{"compound": "Pb3SeTe2", "space_group": "C2/m", "method": "PBEsol", "volume [Å³/atom]": 31.6}
{"compound": "NiAs-type MoN", "space_group": "P63/mmc", "method": "PBE", "volume [Å³/atom]": 10.2, "measured": "MoN (P63mc): volume = 10.01 Å³/atom (diffraction)"}
{"compound": "AlGaP2", "space_group": "P4/mmm", "method": "r2SCAN", "volume [Å³/atom]": 16.5}
{"compound": "ordered GeS0.5Se0.25Te0.25", "space_group": "Pmmm, no. 47", "method": "SevenNet-0 (machine-learned potential)", "volume [Å³/atom]": 22.9}
{"compound": "GeSc2SeTe3", "space_group": "Imm2, no. 44", "method": "PET-OMat-S (machine-learned potential)", "volume [Å³/atom]": 28.2}
{"compound": "ordered Sn0.5Si0.25Ge0.25O2", "space_group": "Pmmm, no. 47", "system": "biaxially strained by +1% in the (001) plane", "method": "PET-OMat-S+D3(BJ) (machine-learned potential)", "volume [Å³/atom]": 10.8}
{"compound": "ordered GaAs0.75Sb0.25", "space_group": "Amm2, no. 38", "method": "SevenNet-l3i5 (machine-learned potential)", "volume [Å³/atom]": 25.2}
{"compound": "chalcopyrite CuInTe2", "system": "biaxially strained by -0.75% in the (100) plane", "method": "PBEsol", "volume [Å³/atom]": 29.4, "measured": "unstrained CuInTe2 (I-42d): volume = 29.33 Å³/atom (diffraction)"}
{"compound": "Zr3InN4", "space_group": "Pm-3m, no. 221", "method": "SevenNet-l3i5 (machine-learned potential)", "volume [Å³/atom]": 12.6}
{"compound": "CoPd2Pt", "space_group": "P2/m, no. 10", "method": "PBEsol", "volume [Å³/atom]": 13.8}
{"compound": "NaLi2CuTiSe4", "space_group": "P-42m, no. 111", "system": "biaxially strained by -1% in the (001) plane", "method": "PET-MAD-S 1.6 (machine-learned potential)", "volume [Å³/atom]": 24.3}
{"compound": "PbO", "space_group": "Pmn21, no. 31", "system": "biaxially strained by -0.75% in the (010) plane", "method": "rev-vdW-DF2", "volume [Å³/atom]": 18.9, "measured": "unstrained PbO (P4/nmm): volume = 19.68 Å³/atom (77 K, diffraction)"}
{"compound": "51R-SiC", "space_group": "R3m, no. 160", "method": "Tersoff (force field)", "volume [Å³/atom]": 10.1, "measured": "volume = 10.34 Å³/atom (51-layer polytype, diffraction)"}
{"compound": "HfPbGeSiO8", "space_group": "P-1, no. 2", "method": "LDA", "volume [Å³/atom]": 10.6}
{"compound": "CuAu-ordered GaP0.5As0.5", "space_group": "P-4m2, no. 115", "method": "GFN1-xTB (tight binding)", "volume [Å³/atom]": 23.2}
{"compound": "ZrTi4N5", "space_group": "R-3m", "system": "+1% uniaxial strain along [0001]", "method": "PET-OMat-S (machine-learned potential)", "volume [Å³/atom]": 10.2}